First-principles data

| Formula | Space group | System | Functional | Remark | Result | measured |
|---|---|---|---|---|---|---|
| Ba2IrCuO6 | I4/m, #87 | - | vdW-DF-C09 | doubtful: a missing or small moment may come from starting with too little spin, or none | density of states within about 0.2 eV of the Fermi level 1.025 states/eV per atom; largest spin moment on one atom 0.002 μB | - |
| Cr11Si5 | Pm-3m | - | DFT-PBEsol | doubtful | volume 11.4 Å³/atom | - |
| Zn2Pb2SSe2Te | Amm2 | - | MS2 | doubtful: it includes the strain energy of another functional's geometry | energy of formation -0.34 eV/atom | - |
| NaO | Cmce | - | DFT-PBEsol | - | bulk modulus 48 GPa | - |
| V2O | P-3m1, #164 | - | DFT-r2SCAN | doubtful: the cell is unstable against strain in DFT | elastic constant C11 315.6 GPa; elastic constant C12 248.1 GPa; elastic constant C13 152.6 GPa; elastic constant C33 503.4 GPa; elastic constant C44 -620.3 GPa | - |
| C2ClNO | P-1, #2 | pressure: 0.5 GPa | N12-SX | - | calculated smallest direct gap 5.062 eV | - |
| Sc2PtCu2 | I4/mmm, #139 | [110] axis strained uniaxially by -1.6% | DFT-r2SCAN | - | volume 15.9 Å³/atom | - |
| Mn2FeCoP4 | I-4 | - | DFT-PBEsol | - | density 4.728 g/cm³; mean distance to the nearest neighbour 2.136 Å; lattice constant a 5.045 Å; lattice constant c 9.618 Å; mean distance from the P site to its 4 nearest neighbours 2.151 Å | - |
| Ti4PdCu | P4/mmm | on the lattice of Zr4PdCu | DFT-PBEsol | - | density of states within about 0.2 eV of the Fermi level 0.841 states/eV per atom; shear modulus (Hill average) 32.20 GPa; Young's modulus (Hill average) 77.55 GPa; elastic constant C11 92.04 GPa; elastic constant C12 10.20 GPa; elastic constant C13 33.60 GPa | - |
| CoNi3Ge2 | P4mm, #99 | at the lattice parameters of PtNi3Ge2 | WC | - | density of states within about 0.2 eV of the Fermi level 0.765 states/eV per atom; spin polarisation near the Fermi level -38.04 %; largest spin moment on one atom 0.464 μB | - |
| Mg2Sc2Pd3Pt9 | Cm, #8 | Cm site ordering, fraction of unlike pairs = 33% | DFT-r2SCAN | - | density of states within about 0.4 eV of the Fermi level 0.735 states/eV per atom; energy relative to the I4/mmm order 4.143 meV/atom | - |
| InSiGe2C3N | Pm, #6 | - | DFT-PBEsol | - | static permittivity 11.6 | - |
| Sb4Te3 | R-3m, #166 | - | rev-vdW-DF2 | - | volume 32.2 Å³/atom | - |
| PbCdSSe | Cm, #8 | - | PBEsol0 | - | calculated band gap 1.22 eV | - |
| FeC6Ge2N6 | P-3, #147 | - | DFT-HSE06 | doubtful: the cell's symmetry or starting geometry may have kept it from a lower structure | calculated smallest direct gap 5.332 eV | - |
| TaRh3 | I4/mmm, #139 | - | AM05 | - | density of states within about 0.2 eV of the Fermi level 0.728 states/eV per atom | - |
| Fe2Ru9Cu | P4/mmm, #123 | at the lattice parameters of Fe2Ni9Cu | mTASK | - | density of states within about 0.4 eV of the Fermi level 0.813 states/eV per atom | - |
| FeTi2S4 | Fd-3m, #227 | - | optB86b-vdW | not the ground state | density of states within about 0.4 eV of the Fermi level 0.848 states/eV per atom; spin polarisation near the Fermi level -61.71 %; largest spin moment on one atom 2.601 μB | - |
| Mn5C3 | I4/mcm, #140 | - | DFT-PBEsol | - | lowest optical phonon at the zone centre (negative if imaginary) 159.7 cm⁻¹ | - |
| Mn2GeI6 | C2/m | - | DFT (LDA) | - | net moment 1.11 μB/atom | - |
| LaCu2Ga2 | P4/nmm, #129 | - | DFT-r2SCAN | - | bulk modulus 93 GPa | - |
| Sn2S3Se | Pm, #6 | - | HSE06+D3 | - | volume 24.6 Å³/atom | - |
| B7NSb6 | I-4m2, #119 | - | DFT (LDA) | doubtful: it includes the strain energy of another functional's geometry | energy of formation 0.49 eV/atom | - |
| KVHFI2 | Pmmm, #47 | - | SevenNet-0 (machine-learned potential) | - | bulk modulus 35 GPa | - |
| Ge2Sb2Se5 | P-3m1, #164 | P-3m1 site ordering, fraction of unlike pairs = 14% | MACE-MPA-0 (machine-learned potential) | doubtful: it includes the strain energy of another functional's geometry | energy of formation -0.22 eV/atom | - |
| Li3MgPd4Zn4 | Cm | - | SevenNet-l3i5 (machine-learned potential) | - | lowest optical phonon at the zone centre (negative if imaginary) 63.29 cm⁻¹ | - |
| Ca2BiSbO6 | R-3 | - | DFT (LDA) | - | energy of formation -2.38 eV/atom | - |
| TiGa3 | Pm-3m, #221 | at the lattice parameters of TiAl3 | DFT-HSE06 | - | bulk modulus 105 GPa | - |
| Hf2Ti2IrCu | P4/mmm, #123 | -3.6% isotropic strain within the (001) plane | r2SCAN+SOC | - | volume 16.4 Å³/atom | - |
| CaMgPH | P63mc, #186 | - | DFT-r2SCAN | - | calculated smallest direct gap 2.793 eV | - |
| W2V2S5Te3 | Pm | -2.25% biaxial strain in the (100) plane, other dimensions held | r2SCAN+D3(BJ) | - | mean distance to the nearest neighbour 2.433 Å; shortest distance from V to its first shell of neighbours 2.300 Å; longest distance from V to its first shell of neighbours 2.388 Å | - |
| C5FeO5 | C2/c | - | PET-OMat-S+D3(BJ) (machine-learned potential) | - | volume 15.8 Å³/atom | volume 16.01 Å³/atom (diffraction) |